{"formula": "Mg2 N4 Si1 Sn1", "sg": "I4̄2m, tetragonal", "case": "at 1.5 gigapascals", "xc": "DD-r2SCANH", "computed smallest direct gap [eV]": 3.885}
{"formula": "Sr3Ga3Ge2TaO14", "sg": "P321", "case": "+3% biaxial strain in the (0001) plane, other dimensions held", "xc": "DD-r2SCANH", "computed smallest direct gap [eV]": 6.741}
{"formula": "Ge2 O8 Si1 Sn1", "sg": "Cmmm, orthorhombic", "case": "+1.6% [010] uniaxial strain, lateral dimensions fixed", "xc": "HSE06@PBE", "computed smallest direct gap [eV]": 3.625}
{"formula": "F3 In2 P3 Sc2", "sg": "C2, monoclinic", "xc": "HSE06", "computed smallest direct gap [eV]": 1.373}
{"formula": "C₄H₁₀", "sg": "P2₁/c, monoclinic", "xc": "vdW-DF-cx", "computed smallest direct gap [eV]": 7.259}
{"formula": "In1 N4 Sc1 Y2", "sg": "Cmmm, orthorhombic", "xc": "HSE06", "computed smallest direct gap [eV]": 1.909}
{"formula": "C1 Cu1 N1 S1", "sg": "P6₃mc, hexagonal", "case": "uniaxially strained by -4.5% along [112̄0]", "xc": "rev-vdW-DF2", "computed smallest direct gap [eV]": 2.044, "measured": "C1 Cu1 N1 S1 (rhombohedral beta-C1 Cu1 N1 S1, R3m): smallest direct gap 3.84 eV (film, UV-vis absorption)"}
{"formula": "ordered PbSe₀.₂₅S₀.₇₅", "sg": "Cmmm, orthorhombic", "xc": "HSE12", "computed smallest direct gap [eV]": 0.966}
{"formula": "CaZnCdSeO6", "sg": "R3", "case": "on the lattice of CaZnCdTeO6", "xc": "r²SCAN", "remark": "doubtful: a control may not isolate what it is meant to, or may not be quite as described", "computed smallest direct gap [eV]": 1.744}
{"formula": "Al4SnGeTe2", "sg": "I-4", "case": "+1.2% uniaxial strain along [110]", "xc": "HSE06", "computed smallest direct gap [eV]": 1.462, "hole mass (harmonic mean over directions) [m_e]": 0.228, "energy relative to the unstrained cell [meV/atom]": 0.998, "uniaxial stress, positive in tension [GPa]": 0.922}
{"formula": "In₆S₇ (hexaindium heptasulfide)", "sg": "P2₁/m, monoclinic", "xc": "HSE06", "computed smallest direct gap [eV]": 0.827, "measured": "band gap 0.93 eV (optical band-edge spectroscopy)"}
{"formula": "Ga1 In5 P5 Sb1", "sg": "Pmm2, orthorhombic", "xc": "SOGGA", "remark": "doubtful: the gap is so narrow that the bands may be crossed or inverted", "computed smallest direct gap [eV]": 0.134}
{"formula": "C₁₆H₄Cl₄N₄", "sg": "P1̄, triclinic", "xc": "HSE06+D3(BJ)", "computed smallest direct gap [eV]": 2.357, "hole mass (harmonic mean over directions) [m_e]": 1.271}
{"formula": "Rh4Sb4SeS3", "sg": "R3", "case": "+3% biaxial strain in the (0001) plane", "xc": "HSE06", "computed smallest direct gap [eV]": 1.682, "hole mass (harmonic mean over directions) [m_e]": 0.346, "energy relative to the unstrained cell [meV/atom]": 24.58, "mean in-plane stress, positive in tension [GPa]": 6.889}
{"formula": "Ge3 Sb2 Se2 Te4", "sg": "R3m, rhombohedral", "xc": "HSE06", "computed smallest direct gap [eV]": 0.415}
{"formula": "Nb2Co2GaAs", "sg": "I-42d", "xc": "r²SCAN", "computed smallest direct gap [eV]": 0.933}
{"formula": "Ag3LaGa2O6", "sg": "C2/m", "case": "-1% uniaxial strain along [100]", "xc": "r2SCANh+SOC", "computed smallest direct gap [eV]": 2.143}
{"formula": "C₂H₁₂Ga₂N₂", "sg": "P2₁/c, monoclinic", "case": "at 0.5 gigapascals", "xc": "HSE12s", "computed smallest direct gap [eV]": 6.086}
{"formula": "high-temperature hexagonal barium aluminate", "case": "(0001)-plane biaxial strain: -2.4%", "xc": "PBE0", "computed smallest direct gap [eV]": 6.683, "measured": "unstrained BaAl2O4 (P63): band gap 5.8 eV (approximate)"}
{"formula": "Cl6 Ge1 Sr1", "sg": "Fm3̄m, cubic", "xc": "DD-RSH-CAM", "computed smallest direct gap [eV]": 5.335}
{"formula": "BaSrAg2Au2Sn2Se8", "sg": "P2", "case": "-2% biaxial strain in the (001) plane", "xc": "PBEsol", "remark": "doubtful: the gap is so narrow that the bands may be crossed or inverted", "computed smallest direct gap [eV]": 0.119}
{"formula": "Zn6SSe2Te3", "sg": "Pmm2", "xc": "r²SCAN", "computed smallest direct gap [eV]": 1.438}
{"formula": "Be1 Cd3 Mg2 S6", "sg": "P3m1, trigonal", "xc": "DD-r2SCANH", "computed smallest direct gap [eV]": 3.184}
{"formula": "Al4 In2 P5 Sb1", "sg": "P3m1, trigonal", "case": "(101̄0)-plane biaxial strain: +1.5%", "xc": "HSE06", "computed smallest direct gap [eV]": 1.064, "energy relative to the unstrained cell [meV/atom]": 4.916, "mean in-plane stress, positive in tension [GPa]": 2.209}
{"formula": "Lu3 Nb1 O7", "sg": "Cmcm, orthorhombic", "xc": "HSE06", "computed smallest direct gap [eV]": 4.305, "hole mass (harmonic mean over directions) [m_e]": 2.291, "measured": "Lu3 Nb1 O7 (alloy, Fm-3m): band gap 3.8 eV (absorption edge in optical transmission)"}
{"formula": "Br1 P1 Pb1 Sr1", "sg": "R3m, rhombohedral", "xc": "DD-r2SCANH", "computed smallest direct gap [eV]": 2.278}
{"formula": "Al1 Ga1 O7 Zn4", "sg": "P6₃/mmc, hexagonal", "case": "(0001)-plane biaxial strain: -1.5%", "xc": "PBEsol", "computed smallest direct gap [eV]": 1.132}
{"formula": "HfSiO₄ (hafnium silicate)", "sg": "P4̄m2, tetragonal", "xc": "GW (G0W0@PBE)", "computed smallest direct gap [eV]": 4.260}
{"formula": "Bi1 Ga1 H1 K1", "sg": "P3m1, trigonal", "xc": "HSE06", "computed smallest direct gap [eV]": 0.404, "hole mass (harmonic mean over directions) [m_e]": 0.055}
{"formula": "S2 Sc2 Se3 Zn2", "sg": "P3̄m1, trigonal", "xc": "HSE06+D3(BJ)", "computed smallest direct gap [eV]": 1.531, "hole mass (harmonic mean over directions) [m_e]": 0.659}
{"formula": "Hg1 K2 S1 Se3 Si1", "sg": "Cm, monoclinic", "xc": "HSE06", "computed smallest direct gap [eV]": 2.065, "median energy of the optical transitions [eV]": 6.516}
{"formula": "C₁₄H₉I", "sg": "Pnma, orthorhombic", "case": "at 6 gigapascals", "xc": "DD-RSH-CAM", "computed smallest direct gap [eV]": 3.554}